WMoS3Se, sheet, +0.8% uniaxial strain in its plane, at right angles to a shortest lattice vector / r2SCAN meta-GGA (remark: doubtful) / conduction band minimum below the vacuum level 4.34 eV
HfZr4CN4 [R3m] / PET-MAD-S 1.6 (machine-learned potential) / cell volume per atom 12.3 Å³ per atom
Be2Li2CTe [No. 99], under 15 GPa / GGA-PBE / cell volume per atom 10.9 Å³ per atom
Ag3Co [No. 166] / AM05 / ΔEf 0.26 eV per atom
PbGeBi2 [R3m] / PBE+D3(BJ) (remark: doubtful: it relaxed to a cell whose proportions differ from the given one's by over 8%) / density of states within about 0.2 eV of the Fermi energy 0.589 states/eV per atom / mean Fermi speed 8.006 10⁵ m/s
CrNa3Rb2O4 [No. 72] / PBE+U / largest local magnetic moment (spin contribution) 2.850 Bohr magnetons
ordered Sn0.5Ge0.5O [No. 99] / rVV10 / cell volume per atom 16.8 Å³ per atom
AlHf [No. 187], using the TiAl cell parameters / GGA-PBE / avg. NN distance rNN 2.857 Å / mean distance d_avg of the 12 nearest atoms from the Hf site 2.867 Å
Y2GeSiO7 [No. 6], (001) plane strained biaxially by +1% / GGA-PBE / lattice parameter along the a axis 5.261 Å / unit-cell edge length b 8.239 Å / lattice parameter c 7.464 Å / volumetric mass density 4.258 g/cm^3 / avg. NN distance rNN 1.786 Å / shortest Y–X distance (X in the first shell) 2.202 Å
CoPd5Si2Ge [No. 6] / r2SCAN meta-GGA / calculated band-gap energy 0.00 eV
MoWGeSi3 [No. 8], +4.5% strain applied along the [100] axis / GGA-PBEsol / density of states within about 0.2 eV of the Fermi energy 0.185 states/eV per atom / ΔE vs. the undeformed cell 34.87 meV per atom / σ (uniaxial, tension positive) 17.04 GPa
WCTe [No. 36] / DFT-LDA / density of states within about 0.2 eV of the Fermi energy 0.490 states/eV per atom
AlPd2Eu2 [No. 43] / PBE+U / lattice parameter along the a axis 10.30 Å / unit-cell edge length b 15.72 Å / lattice parameter c 5.984 Å
ordered InCl0.75Br0.25 [No. 123] / GGA-PBE / calculated smallest valence-to-conduction band gap at the same k-point 0.829 eV
Al4PN3 [No. 8] / GGA-PBEsol (remark: doubtful: the gap is so narrow that the bands may be inverted) / hole effective mass mh* harmonically averaged over directions 0.387 mₑ
TaAlO4 [No. 115] / GGA-PBEsol (remark: without LO-TO splitting) / highest Γ-point phonon frequency 771 cm⁻¹
1T-HfS2 [P-3m1], -2% uniaxial strain along [1-100] / HSE06@PBE / calculated band-gap energy 1.63 eV [observed: unstrained HfS2 (P-3m1): band gap 1.96 eV]
ordered AlP0.875As0.125 [No. 8], (010) plane strained biaxially by -1% / GGA-PBEsol / hole effective mass mh* harmonically averaged over directions 0.270 mₑ / ΔE vs. the undeformed cell 2.273 meV per atom / average in-plane stress (tensile positive) -1.672 GPa
MgInAlO4 [R3m], +2% uniaxial strain along [1-100] / r2SCAN meta-GGA (remark: doubtful) / hole effective mass mh* harmonically averaged over directions 2.840 mₑ
δ2-MoN, (0001)-plane biaxial strain: +4.5%, cell clamped out of plane / GGA-PBE / avg. NN distance rNN 2.236 Å / shortest Mo–X distance (X in the first shell) 2.236 Å / maximum first-shell bond length around molybdenum 2.236 Å
Er [Fm-3m], +1.6% uniaxial strain along [001] / r2SCAN+D4 / density of states within about 0.2 eV of the Fermi energy 7.619 states/eV per atom / spin polarisation in the vicinity of the Fermi level -81.20 % / largest local magnetic moment (spin contribution) 2.681 Bohr magnetons [observed: unstrained Er (phase not stated): ordered moment 9 μB (for Er, 4.2 K, neutron diffraction)]
PbCs4Cl6 [No. 167] / PW91 / calculated band-gap energy 4.26 eV [observed: optical gap 4.37 eV (optical absorption)]
Ta2CN [Pmmn] / GGA-PBE / density of states within about 0.4 eV of the Fermi energy 0.366 states/eV per atom / E − E(Pmmm ordering) 11.64 meV per atom
CuSe [No. 216] / SevenNet-l3i5 (machine-learned potential) / cell volume per atom 20.6 Å³ per atom [observed: CuSe (P63/mmc): volume 19.31 Å³/atom (diffraction)]
Mg2LaTaO6 [P4/mmm] / r2SCAN meta-GGA / ΔEf -2.09 eV per atom
ZrPbO3 [No. 38] / GGA-PBEsol (remark: without LO-TO splitting) / highest Γ-point phonon frequency 554 cm⁻¹
NaCrN2 [I-42d], -0.8% biaxial strain in the (001) plane / GGA-PBE / total magnetic moment per atom 0.24 Bohr magnetons per atom
Ni2Co3Si10 [No. 139] / PET-OMat-S (machine-learned potential) (remark: without LO-TO splitting) / highest Γ-point phonon frequency 386 cm⁻¹
GaBiTe3, 2D sheet, using the BiSbTe3 cell parameters / GGA-PBEsol / avg. NN distance rNN 2.746 Å / geometric thickness (center to center of the outermost atoms) 4.284 Å / mean distance between the Ga site and its first-shell neighbors 2.758 Å
TaBiSn2O6 [No. 148] / r2SCAN meta-GGA / volumetric mass density 8.148 g/cm^3 / avg. NN distance rNN 2.103 Å / lattice parameter along the a axis 6.224 Å / lattice parameter c 13.18 Å / mean distance d_avg of the 6 nearest atoms from the Sn site 2.448 Å
VWC2 [No. 25] / GGA-PBE / density of states within about 0.2 eV of the Fermi energy 0.751 states/eV per atom / mean Fermi speed 2.899 10⁵ m/s
ZrCu [No. 8], (010) plane strained biaxially by +1.5% / r2SCAN meta-GGA / density of states within about 0.2 eV of the Fermi energy 0.909 states/eV per atom